Simulation summary

HSE06@PBE gives the (10-10) surface plane of wurtzite CdTe (15.8 Å slab) a computed VBM–CBM gap of 1.84 eV. As measured, CdTe (P63mc) has a band gap of 1.47 eV (film, UV-Vis absorption).
LAK predicts that neutral aluminum on the ruthenium site (next to 8 Al, 3 Cu and 3 Ru) in RuCuAl2 (space group Cmmm) (32-atom supercell) has a D(E) averaged from about 0.4 eV below to about 0.4 eV above E_F of 0.274 states/eV per atom.
PW91 predicts that neutral tin on the germanium site in ordered Sn0.125Ge0.125Si0.75 (space group P-42m) (32-atom cell, chemical potentials of the pure elements) (remark: doubtful: it includes the strain energy of another functional's geometry) has an energy of formation of 0.46 eV.
r²SCAN gives the (001) surface plane of LiScO2 (space group P41212) (8.2 Å slab) a computed VBM–CBM gap of 3.92 eV.
HSE06@PBE predicts that the (11-20) surface of alpha-LiAlO2 (space group R-3m) (8.4 Å film) has an EA of 1.96 eV.
HSE predicts that the (111) surface plane of Ge (10.0 Å slab, dangling bonds saturated with H) has an ionisation energy of 4.87 eV.
GGA-PBE gives the (10-10) surface of InAlS3 (space group R-3) (7.3 Å film) an ionisation energy of 6.38 eV.
HSE gives the (10-10) surface of wurtzite AlAs (space group P63mc) (6.9 Å film) a computed lowest direct band-gap energy E_dir of 2.522 eV. As measured, bulk AlAs (F-43m) has a smallest direct gap of 3.13 eV (Γ point).
r²SCAN gives Se substituting for S in a sheet of TaS2 (1 in 24) a lattice constant a of 3.389 angstrom, a thickness between the outermost atoms of 3.255 angstrom, a doped-site bond distance d_avg, averaged over the 3 nearest neighbours of 2.597 angstrom and a ΔA_atom/A_atom of 0.229 %.
PBE+D3(BJ) gives a 2D form of ordered MoS1.5Se0.5 (space group C2/m) (2L) an ionisation energy of 5.66 eV.
PET-MAD-S 1.6 (machine-learned potential) predicts that ordered Ga0.2Al0.8As0.8Sb0.2 (space group R3m) has a bulk modulus B_0 of 64 GPa.
MACE-MPA-0+D3(BJ) (machine-learned potential) predicts that Bi4SSeTe4 (space group C2/m) has a polycrystalline shear modulus in the Voigt-Reuss-Hill approximation of 18.73 GPa and an aggregate Young's modulus Y (VRH) of 47.91 GPa.
rev-vdW-DF2 gives a sheet of Mo4Se7S (space group R3m) (1 layer) (remark: doubtful) an EA of 4.07 eV.
rev-vdW-DF2 predicts that the (100) surface plane of ordered W0.5Mo0.5N (space group Imm2) (4.3 Å slab) has a work function Φ of 4.46 eV.
LAK predicts that a film with its surfaces parallel to the (11-20) planes of ordered Cd0.5Hg0.5Te (≈9-Å-thick layer, film plane {110} in the underlying cubic frame, outermost Te exchanged for S) has an ionisation energy of 5.62 eV.
mBJ predicts that a neutral N vacancy (site 8 of 8) in GeSi5N8 (space group Pm) (28-atom cell) (remark: doubtful: the k-mesh, or the interpolation on it, may be too coarse) has a cell spin magnetic moment of 0.500 μ_B.